Computed values

When WMo3Se2Te6 (Imm2) (+1.5% shear strain between [001] and [100]) is calculated with rVV10 (remark: doubtful), the average electron effective mass is 0.80 m_e. We ran PET-OMat-S (machine-learned potential) on CoMnB₂ (Pmn2₁, No. 31) (uniaxially strained by +0.5% along [100]) and found that its V/N is 8.1 Å³/atom. When ordered PbS₀.₇₅Se₀.₂₅ (R3̄m, No. 166) (under biaxial strain of -3% in the (0001) plane) is calculated with HSE06 (remark: doubtful: the gap is so narrow that the bands may be crossed or inverted), the calculated minimum vertical band gap is 0.489 eV. In experiments on unstrained RuGe0.5Si0.5 (alloy, P213), the band gap is 0.2 eV (electrical transport). We ran PBE on ordered RuGe₀.₅Si₀.₅ (P2₁, No. 4) (under biaxial strain of +1% in the (001) plane) (remark: doubtful: the gap is so narrow that the bands may be crossed or inverted) and found that its calculated band gap is 0.10 eV. In experiments on SrZrO3 (Pnma), the volume is 13.79 Å³/atom (diffraction). We ran optB86b-vdW on cubic perovskite strontium zirconium trioxide and found that its V/N is 14.3 Å³/atom. When Na₂H₂OS (Pm, No. 6) is calculated with PBE, the average electron effective mass is 0.40 m_e. We ran PBEsol on Ni₄RhRuMg₂C₂ (I4/mmm, No. 139) and found that its density of states at the Fermi level is 0.596 states/eV per atom. We ran HSE06 on ordered In₀.₇₅Al₀.₂₅N (R3m, No. 160) and found that its calculated band gap is 1.03 eV. We ran PBE on ordered In₀.₅Ga₀.₅N (P4̄m2, No. 115) and found that its mass density is 6.397 g/cc, its avg. NN distance rNN is 2.039 angstrom, its cell parameter a is 3.377 angstrom, its lattice parameter c is 4.838 angstrom and its mean N-site bond distance (CN = 4) is 2.080 angstrom. We ran PBEsol on V₃TiO₈ (P2/m, No. 10) (under biaxial strain of -0.5% in the (001) plane) and found that its density of states within about 0.4 eV of the Fermi energy is 0.471 states/eV per atom, its electron spin polarization in an energy window around EF is 73.36 %, its maximum spin magnetic moment on a single atom is 1.128 μB, its E_strained − E_unstrained is 0.530 meV/atom and its average of the two in-plane principal stresses (tension taken as positive) is -1.538 GPa. When SnHfS₄ (Imma, No. 74) is calculated with PBE, the calculated band gap is 0.32 eV. We ran PBE+D3(BJ) on ZrSn2S4Se2 (P3m1) and found that its V/N is 23.1 Å³/atom. When CuPO2 (P4mm) is calculated with PBEsol, the mass density is 5.069 g/cc, the avg. NN distance rNN is 1.957 angstrom, the cell parameter a is 3.913 angstrom, the lattice parameter c is 2.707 angstrom and the mean P-site bond distance (CN = 4) is 1.956 angstrom. When PbMoCSn (P3m1, No. 156) is calculated with PBEsol, the density of states within about 0.2 eV of the Fermi energy is 0.644 states/eV per atom and the average Fermi velocity is 4.608 10⁵ m/s. When Al₄Ga₃P₇ (R3m, No. 160) (R3m ordering, 29% unlike pairs) is calculated with MACE-MPA-0 (machine-learned potential), the energy per atom referenced to the R3m-ordered phase with 43% unlike pairs is -1.393 meV/atom. When SrMnPt (Imma) is calculated with SevenNet-0 (machine-learned potential) (remark: not the ground state), the E_form is -0.21 eV atom⁻¹. When GaBNAs (P-6m2) (at 0.5 GPa) is calculated with r²SCAN+rVV10, the V/N is 17.1 Å³/atom. We ran SevenNet-l3i5 (machine-learned potential) on RuOS (Pmn21) (+1.6% biaxial strain in the (001) plane, other dimensions held) and found that its E_strained − E_unstrained is 11.39 meV/atom and its average of the two in-plane principal stresses (tension taken as positive) is 8.363 GPa. We ran PBEsol on ordered TiSi₀.₆₂₅Ge₀.₃₇₅ (Pm, No. 6) (uniaxially strained by +1% along [010]) and found that its density of states within about 0.4 eV of the Fermi energy is 0.698 states/eV per atom, its E_strained − E_unstrained is 0.669 meV/atom and its uniaxial stress (tension positive) is 1.428 GPa. We ran HSE06 on Sc2AsPO8 (I-4m2) (+3% uniaxial strain along [100]) and found that its calculated minimum vertical band gap is 5.731 eV. When BiScO₃ (R3c, No. 161) is calculated with PBE, the calculated minimum vertical band gap is 3.232 eV. When RuCoNi (P3m1) is calculated with MACE-MPA-0 (machine-learned potential), the second-order elastic constant C44 is 113.4 GPa, the νH is 0.269, the polycrystalline longitudinal sound velocity is 6.300 km s⁻¹, the transverse sound velocity vt of the polycrystalline aggregate is 3.541 km s⁻¹ and the Debye temperature from elastic constants is 509.6 K. We ran PBEsol+D3(BJ) on Se₃Cl₂ (P2₁/c, No. 14) (ε = +2.4% along [100], all other strain components zero) (remark: doubtful) and found that its hole conductivity effective mass (directional harmonic mean) is 1.427 m_e. When a two-dimensional crystal of MoS₂ (moly disulfide) (ε_biax = -2.4% in plane) is calculated with PBE, the calculated minimum vertical band gap is 1.974 eV.